DFT-r2SCAN gives the (100) surface of ScInN2 in Pmma (11.3 Å film) a surface energy of 2.26 J/m2.

HSEsol predicts that monoclinic wolframite-type copper tungstate(010) (5.5 Å film) (remark: not the ground state) has a net magnetic moment of 0.17 μB/atom.

TASK gives N_O (site 4 of 6) in ordered Al2Ge0.5Si0.5O5 in Amm2 (1 in 30) a net spin moment of the cell of 0.997 μB and a largest spin moment on one atom of 0.615 μB.

r2SCAN+D3(BJ)-ATM gives YZnAsO(11-20) in R-3m (5.9 Å film) a calculated band gap of 1.40 eV. When bulk YZnAsO (P4/nmm) is measured, the band gap is 1.9 eV (optical).

DFT-PBEsol gives the (100) surface of MgMnGe in P4/nmm (3.8 Å film) a density of states within about 0.2 eV of the Fermi level of 0.740 states/eV per atom, a spin polarisation near the Fermi level of -19.70 % and a largest spin moment on one atom of 2.833 μB.

HSE12s predicts that La8PtAu2(110) in C2/m (10.0 Å film) has a work function of 2.76 eV.

DFT-PBEsol predicts that KMnSb(100) in P4/nmm (9.1 Å film) (remark: not the ground state) has a work function of 2.76 eV.

vdW-DF-cx gives Ca3Pt4Ga2 in C2/m (remark: doubtful) a density of states within about 0.2 eV of the Fermi level of 0.468 states/eV per atom.